AgZnCdTlS4 (space group Ama2)
functional: AM05
remark: doubtful: it includes the strain energy of another functional's geometry
formation energy: -0.38 eV per atom

rhombohedral WCo3 (space group No. 166)
functional: GGA-PBEsol
magnetic moment: 0.15 μB per atom

monoclinic ordered SrZr0.5Hf0.5O3 (space group No. 12)
functional: r²SCAN
mean distance from the Hf site to its 6 nearest neighbours: 2.081 Å

orthorhombic Ag5Al4 (space group No. 71), +1.2% equibiaxial strain in (010)
functional: GGA-PBEsol
calculated band gap: 0.00 eV

monoclinic C6H5NO3 (space group No. 11), pressure: 1 GPa
functional: HSE06+D3
volume: 9.3 Å³ per atom
experiment: C6H5NO3 (P21/m) at ambient pressure: volume = 9.91 Å³/atom (125 K, diffraction)

tetragonal ordered Sc4RuZn0.5Cd0.5 (space group No. 139)
functional: PET-OMat-S (machine-learned potential)
bulk modulus: 69 GPa

CaBe2Ge2-type YIr2Si2, +2.4% uniaxial deformation along [001], cell otherwise fixed
functional: r²SCAN
mean distance to the nearest neighbour: 2.568 Å
shortest distance from Si to its first shell of neighbours: 2.416 Å
longest distance from Si to its first shell of neighbours: 2.437 Å

monoclinic Sc2O3 (scandium oxide) (space group No. 12)
functional: GGA-PBEsol
formation energy: -3.59 eV per atom
experiment: Sc2O3 (Ia-3): formation enthalpy = -1908.7 kJ/mol (298 K)